According to PBEsol, 2H-copper(I) gallium oxide has a calculated min. direct gap of 1.649 eV. Experimentally, CuGaO2 (Pna21) has an optical gap of 1.47 eV (at an unstated temperature, by diffuse reflectance, on a powder).
According to HSE06+D3(BJ), cesium hexaiodostannate(IV) (Fm-3m, no. 225) (-2% biaxial strain in the (001) plane) has a calculated min. direct gap of 0.543 eV.